When β-MoSi2 in P6222 is calculated with r²SCAN, the volume is 13.3 Å³/atom. When MoSi2 (I4/mmm) is measured, the volume is 13.42 Å³/atom (diffraction).

We ran r²SCAN on TlAu5 in P6/mmm and found that its volume is 21.0 Å³/atom.

We ran r²SCAN on Ti2YN in Cmmm and found that its volume is 16.6 Å³/atom.

When TiSn2O6 in Pbcn (no spin) is calculated with r²SCAN, the volume is 11.3 Å³/atom.

When AuMn in P4/mmm is calculated with r²SCAN, the volume is 16.4 Å³/atom.

We ran r2SCAN+U on Sn5Ni3Li4O16 in P1 and found that its volume is 10.9 Å³/atom.

When ZnK2Te2 in Ibam is calculated with r2SCAN+rVV10, the volume is 34.7 Å³/atom.

We ran r²SCAN on Ca3SbP in Pm-3m and found that its volume is 31.0 Å³/atom.

We ran r²SCAN on Y3Ca5S8 in R-3m and found that its volume is 22.1 Å³/atom.

We ran r²SCAN on Cu3Ag3P2S8 in P1 and found that its volume is 19.2 Å³/atom.

When WAl in P4/nmm is calculated with r²SCAN, the volume is 15.3 Å³/atom.

We ran r²SCAN on Ni4LaSi in Cmmm and found that its volume is 14.2 Å³/atom.

We ran r2SCAN+rVV10 on LiNO3 in R-3c and found that its volume is 9.2 Å³/atom.

When FePb2AgSr2O6 in Pnc2 is calculated with r2SCAN+U, the volume is 16.1 Å³/atom.

We ran r2SCAN+rVV10 on Be2ZnTe3 in Cc and found that its volume is 24.2 Å³/atom.

We ran r2SCAN+rVV10 on W2TeS3 in P3m1 and found that its volume is 19.7 Å³/atom.

We ran r²SCAN on RuGd3O7 in Cmc2_1 and found that its volume is 13.2 Å³/atom. Experimentally, RuGd3O7 (Cmcm) has a volume of 13.11 Å³/atom (diffraction).

When alpha-quartz GeO2 in P3_121 is calculated with r²SCAN, the volume is 13.6 Å³/atom. When it is measured, the volume is 13.53 Å³/atom (diffraction).

When LiNi2Rh in Cmmm is calculated with r²SCAN, the volume is 11.6 Å³/atom.

We ran r2SCAN+rVV10 on chalcopyrite CdSiAs2 and found that its volume is 23.7 Å³/atom.

We ran r²SCAN on AgCu8 in Immm and found that its volume is 12.1 Å³/atom.

When CuY2CsSe4 in Cmcm is calculated with r²SCAN, the volume is 27.4 Å³/atom.

We ran r2SCAN+U on Ga2MnF6 in Pnma and found that its volume is 14.5 Å³/atom.

We ran optB86b-vdW on In2GeSe4 in C2/m and found that its volume is 25.3 Å³/atom.